1. NbFeSe<sub>4</sub> in Cm: PBE+D3(BJ) formation energy -0.6 eV/atom
2. NbTaHfC<sub>3</sub> in Imm2, neutral Nb vacancy (V<sub>Nb</sub>), 30-atom host supercell, chemical potentials taken from the elemental phases: r²SCAN formation energy 5.2 eV
3. baddeleyite-type titanium dioxide, (1 0 0) surface plane, 9.4-Å-thick slab: GGA-PBE electron affinity 5.3 eV; vs experimental value: TiO2 (rutile, P42/mnm): electron affinity = 3.9 eV (approximate)
4. Ge<sub>2</sub>SiN<sub>4</sub> in Fd-3m: r²SCAN lattice constant a 8.061 Å
5. LaSi<sub>2</sub>NbO<sub>8</sub> in I-4m2: GGA-PBEsol shear modulus (Hill average) 66.75 GPa, Young's modulus (Hill average) 178.5 GPa, elastic constant C11 330.6 GPa, elastic constant C12 51.08 GPa, elastic constant C13 122.5 GPa
6. spinel CdGa2O4 in Fd-3m: r²SCAN bulk modulus 182 GPa
7. HfSiO4 in Fmmm: r²SCAN computed band gap 4.8 eV; vs experimental value: HfSiO4 (amorphous): band gap = 6.0 eV
8. VSc<sub>2</sub> in P-6m2, (11-20) surface plane, 9.4-Å-thick slab: GGA-PBE (remark: doubtful: it includes the strain energy of another functional's geometry) surface energy 1.5 J/m2
9. PbGePBr in Pmn2<sub>1</sub>: rev-vdW-DF2 formation energy -0.4 eV/atom
10. W<sub>3</sub>MoP<sub>4</sub>Br<sub>4</sub>, nanosheet: SevenNet-0+D3(BJ) (machine-learned potential) formation energy -0.4 eV/atom
11. ZnMg<sub>2</sub>O<sub>3</sub> in P-3m1, (11-20) surface plane, 9.0-Å-thick slab: PBE+D3 ionization energy 4.7 eV
12. Nb<sub>2</sub>TaC<sub>3</sub> in Immm, (0 0 1) surface plane, 14.3-Å-thick slab: GGA-PBE surface energy 3.0 J/m2
13. AlInO<sub>3</sub> in P6<sub>3</sub>/mmc, N replacing O (N<sub>O</sub>) (4-fold site), substitution level 1/18: r²SCAN computed widest gap near the Fermi level 2.456 eV, computed gap between filled and empty levels 0.000 eV
14. CdMgSe<sub>2</sub> in R3m: GGA-PBEsol lattice constant a 4.260 Å, lattice constant c 20.76 Å, density 4.500 g/cm³, mean distance to the nearest neighbour 2.589 Å, shortest distance between two atoms 2.572 Å
15. Hf2SSeTe2 in Cm, Br substituting for S (site 2 of 2), 1 in 4: DFT-LDA density of states within about 0.4 eV of the Fermi level 0.254 states/eV per atom
16. Si<sub>5</sub>C<sub>3</sub>Ge<sub>2</sub> in Cm, Ga replacing Si (Ga<sub>Si</sub>) (site 5 of 5), 20% Ga substitution: r²SCAN lattice constant a 11.92 Å, lattice constant b 3.107 Å, lattice constant c 8.640 Å, change in volume per atom -0.821 %
17. Ni<sub>2</sub>PdPtSi<sub>3</sub>Ge in Pm: r²SCAN formation energy -0.5 eV/atom
18. lanthanum yttrium oxide in P3m1, Cd replacing Y (Cd<sub>Y</sub>), substitution level 1/6: GGA-PBEsol substitution energy 8.2 eV
19. FePtAs in P-62m: GGA-PBEsol computed band gap 0.0 eV
20. Sn8Ge4Pb3Si in P3m1: GGA-PBEsol formation energy 0.2 eV/atom
21. CuBiSeO in P4/nmm, (1 0 0) surface plane, 3.9-Å-thick slab: HSE ionization energy 4.2 eV
22. IrNa<sub>4</sub>O<sub>4</sub> in I4/m: GGA-PBE (remark: doubtful: it includes the strain energy of another functional's geometry) formation energy -1.2 eV/atom
23. tetrataenite (FeNi): GGA-PBEsol volume 11 Å³/atom; vs experimental value: volume = 11.49 Å³/atom (diffraction)
24. WTiO<sub>5</sub> in Pmn2<sub>1</sub>, (1 0 0) surface plane, 3.8-Å-thick slab: r²SCAN ionization energy 7.2 eV